| formula | symmetry | case | functional | remark | result | experiment |
|---|---|---|---|---|---|---|
| Ga₇P₄As₂Sb | No. 160 | Si on the Ga site (site 3 of 7), 1 in 21 | r²SCAN | - | calculated gap between filled and empty levels 0.000 eV | - |
| Zr2Co3Al | P63/mmc | - | DFT-LDA | - | density of states within about 0.4 eV of the Fermi level 0.986 states/eV per atom | - |
| YPd3Ga4 | P4/mmm | Ag substituting for Pd (8-fold site), 16.7% Ag | GGA-PBEsol | - | density of states within about 0.4 eV of the Fermi level 0.454 states/eV per atom | - |
| ordered YSc₂.₅In₀.₅N₄ | No. 160 | C on the N site (site 3 of 8), 1 in 24 | HSE | doubtful: a hybrid seldom loses a moment, so this one has probably kept a false state from its start | calculated widest gap near the Fermi level 0.583 eV; calculated gap between filled and empty levels 0.000 eV; net spin moment of the cell 0.000 μB; largest spin moment on one atom 0.000 μB | - |
| LiBa₂RuO₆ | No. 225 | (110)-oriented surface, 5.6 Å film | r²SCAN+D3(BJ)-ATM | - | ionization energy 4.9 eV | - |
| LaNbMnGe₂ | No. 119 | - | GGA-PBEsol | - | density of states within about 0.2 eV of the Fermi level 0.683 states/eV per atom; spin polarisation near the Fermi level 26.82 %; shear modulus (Hill average) 44.86 GPa; Young's modulus (Hill average) 116.7 GPa; elastic constant C11 129.7 GPa; elastic constant C12 94.59 GPa | - |
| orthorhombic LaGaO3 | Pnma | - | HSE | - | volume 12 Å³ per atom | volume 11.74 Å³/atom (diffraction) |
| HfSn4SSe9 | - | Al substituting for Sn (site 2 of 4) in a sheet, 12.5% Al | r²SCAN | - | calculated widest gap near the Fermi level 0.470 eV; calculated gap between filled and empty levels 0.000 eV | - |
| K₂SCl₆ | No. 225 | - | GGA-PBEsol | - | calculated widest gap near the Fermi level 1.975 eV; calculated gap between filled and empty levels 1.975 eV | - |
| BaPtSn₃ | No. 107 | Ga on the Sn site (8-fold site), 1 in 15 | r²SCAN+SOC | - | density of states within about 0.4 eV of the Fermi level 0.332 states/eV per atom | - |
| Ta₄Pt₅Zn | No. 123 | - | r²SCAN | - | lattice constant a 2.821 Å; lattice constant c 19.80 Å | - |
| Sc2Fe2CSn2 | C2/m | - | PET-OMat-S (machine-learned potential) | - | formation energy -0.4 eV per atom | - |
| CoCu₆Al | No. 47 | - | BEEF-vdW | - | density of states within about 0.4 eV of the Fermi level 0.496 states/eV per atom; largest spin moment on one atom 1.385 μB | - |
| NiVO₄ | No. 12 | (001)-oriented surface, 18.0 Å film | SevenNet-0 (machine-learned potential) | - | surface energy 0.4 J/m² | - |
| CaRhCoP2 | I-4m2 | - | optPBE-vdW | doubtful: it includes the strain energy of another functional's geometry | formation energy -0.8 eV per atom | - |
| Ti3GaC | Cmmm | - | BEEF-vdW | - | density of states within about 0.4 eV of the Fermi level 0.702 states/eV per atom | - |
| Bi₂Sb₃GaTe₉ | No. 8 | - | HSE06+D3(BJ) | - | calculated smallest direct gap 0.637 eV | - |
| VPt₂Si₃ | No. 115 | - | optPBE-vdW | - | magnetic moment 0.1 μB per atom | - |
| BaBi₂O₆ | No. 162 | (101̄1)-oriented surface, 7.4 Å film | r²SCAN | - | calculated smallest direct gap 1.716 eV | bulk BaBi2O6 (PbSb2O6 type, P-31m): band gap 1.93 eV |
| ordered Cd₀.₇₅Zn₀.₂₅Te | No. 121 | - | Stillinger-Weber (force field) | - | shear modulus (Hill average) 20.29 GPa; Young's modulus (Hill average) 52.94 GPa; elastic constant C11 66.42 GPa; elastic constant C12 34.36 GPa; elastic constant C13 34.67 GPa; elastic constant C33 66.52 GPa | - |
| ε-MoO₃ | - | P on the Mo site, 25% P | r²SCAN | - | calculated widest gap near the Fermi level 2.062 eV; calculated gap between filled and empty levels 1.026 eV | undoped MoO3 (orthorhombic alpha-MoO3, Pnma): band gap 3.2 eV |
| ZrAuGe₂ | No. 129 | Al on the Ge site (next to 4 Ge and 4 Zr), 1 in 16 | SevenNet-l3i5 (machine-learned potential) | - | substitution energy -0.2 eV | - |
| KGdTe₂ | No. 166 | (112̄0)-oriented surface, 8.9 Å film | GGA-PBEsol | - | surface energy 0.5 J/m² | - |
| Cs₂TeI₄ | No. 139 | Sb on the Te site, 1 in 4 | HSE | - | calculated widest gap near the Fermi level 1.882 eV; calculated gap between filled and empty levels 1.882 eV; net spin moment of the cell 1 μB; largest spin moment on one atom 0.566 μB | - |